Simulation summary

MnPt2Ga (P4/mmm) by BLYP (remark: not the ground state) => magnetic moment 1.03 μB per atom
Ba2Cd3Ge (R-3m) by hybrid DFT (HSE06) => volume 28.9 Å³ per atom
CaHfSiO5 (C2/c) by DFT (PBEsol) => calculated band gap 4.90 eV
Ta2TiC3 (I4/mmm) by DFT (PBEsol) => elastic constant C33 694.2 GPa, elastic constant C44 191.9 GPa, Poisson's ratio (Hill average) 0.210, longitudinal speed of sound in a polycrystal 7.346 km/s, transverse speed of sound in a polycrystal 4.449 km/s, elastic Debye temperature 665.2 K
B2 HfNi (Pm-3m) by hybrid DFT (HSE06) => calculated band gap 0.00 eV
MgY2GeO6 (R-3) by BLYP => electron effective mass 0.58 electron masses
AgCuCdGeSe3S (P1) by PET-OMAD-S+D3(BJ) (machine-learned potential) => shear modulus (Hill average) 17.34 GPa, Young's modulus (Hill average) 47.85 GPa, highest zone-centre vibration of the computed cell 352.7 cm⁻¹, energy of mixing from AgCuCdGeSe4 and AgCuCdGeS4 in the I-4 structure 1.499 meV/atom, Poisson's ratio (Hill average) 0.380, longitudinal speed of sound in a polycrystal 3.924 km/s
Mo2InGaO8 (Imm2) by hybrid DFT (HSE06) => volume 11.2 Å³ per atom
La4Ti3O12 (R-3), +0.75% isotropic strain within the (0001) plane by DFT (PBEsol) => lowest optical phonon at the zone centre (negative if imaginary) 85.16 cm⁻¹, mean electronic relative permittivity 6.098, long-wavelength refractive index (mean over directions) 2.469, birefringence (extraordinary less ordinary index) -0.172
Pb2SeTe (Pmm2), under uniaxial strain of +0.8% in the [010] direction by hybrid DFT (HSE06) (remark: without LO-TO splitting) => highest zone-center phonon 94 cm⁻¹
La5LuIn2N2 (I4/mmm) by SevenNet-0 (machine-learned potential) (remark: without LO-TO splitting) => highest zone-center phonon 429 cm⁻¹
TaNb2VC4 (P3m1), fixed TaNb2SiC4 cell by DFT (r2SCAN) => mean distance to the nearest neighbour 2.032 Å, mean distance from the V site to its 4 nearest neighbours 1.974 Å
Mg2ZrIn (P4/mmm) by hybrid DFT (HSE06) => volume 21.4 Å³ per atom
CsRb4I5 (Immm) by DFT (LDA) => hole mass (harmonic mean over directions) 0.920 m_e
Ag2GeTe3 (Cmc21) by MACE-MPA-0 (machine-learned potential) => volume 32.4 Å³ per atom
AgCd2GaS4 (I-42m) by optB88-vdW => calculated band gap 0.88 eV; vs lab value: AgCd2GaS4 (Pmn21): band gap = 2.15 eV (300 K)
ZrSnO4 (Cmmm), at a pressure of 8 GPa by DFT (PBEsol) => calculated band gap 2.44 eV
Zr3SeS (Cmcm) by r2SCAN+rVV10 => volume 20.5 Å³ per atom
ZrVBi (I4/mmm) by HSE12s => density of states within about 0.2 eV of the Fermi level 0.265 states/eV per atom, spin polarisation near the Fermi level -26.25 %, largest spin moment on one atom 1.322 μB
Cu3AgCl4 (I-42m) by DFT (r2SCAN) => lowest optical phonon at the zone centre (negative if imaginary) 14.70 cm⁻¹
SrB2PtO6 (R-3), +2% isotropic strain within the (11-20) plane by r2SCAN0 => calculated smallest direct gap 5.169 eV
Al5NP4 (Imm2) by GFN1-xTB (tight binding) => lowest optical phonon at the zone centre (negative if imaginary) 93.49 cm⁻¹
CaCoS2O8 (C2/m) by MGGAC => magnetic moment 0.25 μB per atom
LaTeCl (Pnma) by PET-MAD-S 1.6+D3(BJ) (machine-learned potential) => volume 28.1 Å³ per atom
LiBa2AgP2 (P-6m2) by PBE0-1/3 => volume 25.6 Å³ per atom
aluminium tantalate (AlTaO4) (F-43m), fixed GaTaO4 cell by hybrid DFT (HSE06) => calculated band gap 6.36 eV
W8AlB3 (P422) by PET-OMat-S (machine-learned potential) (remark: doubtful: the cell and its end members may not have kept one structure) => energy of mixing from W2B and W2Al in the I4/mcm structure 28.03 meV/atom
CdHg2S2Se (Cmc2_1) by PET-OMAD-S (machine-learned potential) => formation energy -0.32 eV per atom
La2MoWN6 (Pm) by BEEF-vdW (remark: doubtful: this method may have relaxed the cell to another structure than the given one) => electron effective mass 0.41 electron masses
La2Pd2SiAs (P-6m2), at 2 GPa by rVV10 => density of states within about 0.2 eV of the Fermi level 0.594 states/eV per atom
BaSrSn2N4 (I-4) by DFT (r2SCAN) => density 6.041 g/cm³, mean distance to the nearest neighbour 2.224 Å, lattice constant a 6.024 Å, lattice constant c 7.853 Å, mean distance from Ba to its 4 nearest neighbours 2.720 Å, mean distance from Sr to its 4 nearest neighbours 2.613 Å
3R-NbSe2 (R3m), +1% biaxial strain in the (0001) plane, other dimensions held by GFN1-xTB (tight binding) (remark: doubtful: it relaxed to a cell whose proportions differ from the given one's by over 8%; without LO-TO splitting) => highest zone-center phonon 257 cm⁻¹